{"compound": "zinc-blende GaAs", "space_group": "F4̄3m", "method": "HSEsol, of the electrons alone, at long wavelengths", "birefringence": 0.000, "refractive index": 3.293, "experimental value": "refractive index = 3.6 (zincblende, single crystal, n0)"}
{"compound": "Nb₃Sb₃O₁₃", "space_group": "Cm", "method": "HSE06, of the electrons alone, at long wavelengths", "birefringence": 0.181, "refractive index": 2.053}
{"compound": "GeS2", "space_group": "C2/c", "method": "r²SCAN, of the electrons alone, at long wavelengths", "birefringence": 0.179, "refractive index": 2.208, "experimental value": "GeS2 (amorphous): refractive index = 2.2 (at 589 nm)"}
{"compound": "Pb₄MgSeS₄", "space_group": "I4/m", "method": "r²SCAN, of the electrons alone, at long wavelengths", "birefringence": 0.059, "refractive index": 3.376}
{"compound": "Lu₂O₃", "space_group": "Amm2", "method": "PBE0, of the electrons alone, at long wavelengths", "birefringence": 0.067, "refractive index": 1.800, "experimental value": "Lu2O3 (Ia-3): refractive index = 1.9349 (single crystal, at 589.3 nm, small-prism refractometry)"}
{"compound": "KBaTiNbO6", "space_group": "Pm", "method": "r²SCAN, of the electrons alone, at long wavelengths", "birefringence": 0.130, "refractive index": 2.259}
{"compound": "AuGaS₂", "space_group": "Ibam", "method": "HSEsol, of the electrons alone, at long wavelengths", "birefringence": 0.573, "refractive index": 2.497}
{"compound": "Pb₂SiO₄", "space_group": "P2₁/c", "method": "B3LYP, of the electrons alone, at long wavelengths", "birefringence": 0.071, "refractive index": 2.011, "experimental value": "Pb2SiO4 (phase not stated): refractive index = 2.07 (at 589 nm, approximate)"}